| Compound | Space group | Case | Theory | Remark | Result | experiment |
|---|---|---|---|---|---|---|
| RuSi | Fm-3m, no. 225 | - | PBEsol | - | mean Fermi velocity 3.652 10⁵ m/s; energy relative to the P213 structure 693.1 meV/atom | - |
| ordered ScGa0.5Al0.5O3 | Cm, no. 8 | +2.4% biaxial strain in the (100) plane | PET-OMat-S (machine-learned potential) | - | volume 12 Å³ per atom | - |
| Ga4AlSbAs4 | I-4m2 | - | PBEsol | - | density 5.073 g/cm³; mean distance to the nearest neighbour 2.479 Å; lattice constant a 4.076 Å; lattice constant c 28.66 Å; mean distance from the Sb site to its 4 nearest neighbours 2.589 Å | - |
| Sn2CuAuPt4 | Amm2, no. 38 | - | LDA | - | theoretical band gap 0.0 eV | - |
| NbScO2 | R-3m, no. 166 | - | MACE-MPA-0 (machine-learned potential) | - | shear modulus (Hill average) 95.82 GPa; Young's modulus (Hill average) 257.0 GPa; elastic constant C11 376.7 GPa; elastic constant C12 204.5 GPa; elastic constant C13 216.9 GPa; elastic constant C33 402.4 GPa | - |
| SnNa4S4 | P-421c, no. 114 | +1% uniaxial strain along [110] | r2SCAN | - | mean electron mass 0.36 electron masses | - |
| ordered Ge0.2Si0.8C | P3m1, no. 156 | - | PET-OMat-S (machine-learned potential) | - | volume 11 Å³ per atom | - |
| ScNbH2 | Pmmm | - | PBE | - | lowest optical phonon at the zone centre (negative if imaginary) 143.7 cm⁻¹ | - |
| Zn3Sb2S2Cl8 | C2/m | - | PBEsol | - | energy of formation -0.8 eV per atom | - |
| TiO2 | P3221, no. 154 | -0.75% biaxial strain in the (0001) plane | PBEsol | - | mean electron mass 1.15 electron masses | unstrained TiO2 (anatase, I41/amd): electron mass 1 m_e (approximate) |
| ilmenite-type MnGeO3 | R-3 | - | PBEsol | - | volume 10 Å³ per atom | MnGeO3 (Pbca): volume 12.07 Å³/atom (diffraction) |
| TaW3Si3Ge | Pmm2 | -1.6% biaxial strain in the (100) plane | PBEsol | - | density of states within about 0.2 eV of the Fermi level 0.539 states/eV per atom; energy relative to the unstrained cell 7.954 meV/atom; mean in-plane stress, positive in tension -4.907 GPa | - |
| Sn3PbBa2O9 | P4/mmm, no. 123 | - | PBE | without LO-TO splitting | top optical phonon 693 cm⁻¹ | - |
| ordered PtNiGe0.75Sn1.25 | Pm, no. 6 | - | PBEsol | - | energy of formation -0.4 eV per atom | - |
| B11 AgTi | - | - | PBE | - | density 7.499 g/cm³; mean distance to the nearest neighbour 2.798 Å; lattice constant a 3.263 Å; lattice constant c 6.478 Å; mean distance from the Ag site to its 9 nearest neighbours 2.871 Å | a = 2.903 Å |
| Ni5Co4Fe2Mn | Pmmm, no. 47 | +2.4% uniaxial strain along [001] | MACE-MPA-0 (machine-learned potential) | - | volume 11 Å³ per atom | - |
| W4Se7Te | P3m1 | - | SCAN | - | theoretical band gap 0.8 eV | - |
| ZnGa2Se4 | Aem2 | - | PET-OMat-S (machine-learned potential) | - | energy of formation -0.6 eV per atom | - |
| HgMnS2 | P3m1 | - | PBE | not the ground state | theoretical band gap 0.0 eV | - |
| Al5W2Ta3 | P4/mmm, no. 123 | on the lattice of Ta3W2Ru5 | revTPSS | - | theoretical band gap 0.0 eV | - |
| Al3As2P | P3m1, no. 156 | - | PBEsol | - | hole mass (harmonic mean over directions) 0.269 m_e; shear modulus (Hill average) 41.43 GPa; Young's modulus (Hill average) 105.3 GPa; elastic constant C11 140.2 GPa; elastic constant C12 49.50 GPa | - |
| WCuBa2Se6 | I4/m, no. 87 | - | AM05 | doubtful: it includes the strain energy of another functional's geometry | energy of formation -0.8 eV per atom | - |
| 4H-SiC | P63mc | - | vdW-DF | - | volume 11 Å³ per atom | SiC (27-layer polytype, R3m): volume 10.34 Å³/atom (diffraction) |
| NdMo6S8 | R-3 | - | PBEsol | - | energy of formation -1.0 eV per atom | - |
| PbCuBaO4 | I4mm, no. 107 | on the lattice of SrCuPbO4 | PBEsol | - | density of states within about 0.2 eV of the Fermi level 0.329 states/eV per atom | - |
| ordered In0.75Al0.25As | Cm, no. 8 | -1.5% biaxial strain in the (001) plane | PBEsol | - | energy relative to the unstrained cell 4.081 meV/atom; mean in-plane stress, positive in tension -1.535 GPa | - |
| Al4Te2SeS | P3m1 | +3% biaxial strain in the (0001) plane | PBE+D3(BJ) | without LO-TO splitting | top optical phonon 440 cm⁻¹ | - |
| NaLiAl2O4 | C2/m | - | SevenNet-l3i5+D3(BJ) (machine-learned potential) | - | lowest optical phonon at the zone centre (negative if imaginary) 205.9 cm⁻¹ | - |
| Mo2KO4 | Fd-3m, no. 227 | - | PBE | not the ground state; doubtful | density of states within about 0.4 eV of the Fermi level 0.659 states/eV per atom; spin polarisation near the Fermi level 66.79 % | - |
| Co3Rb2S4 | Fmmm, no. 69 | - | PBEsol | doubtful | hole mass (harmonic mean over directions) 2.014 m_e | - |
| MoTe2 | - | free-standing 2D crystal | PBE0@PBE | - | electron affinity 3.0 eV | - |
| YNi4B | P6/mmm | +3% uniaxial strain along [11-20], other dimensions held | PBE | - | density of states within about 0.4 eV of the Fermi level 0.598 states/eV per atom | - |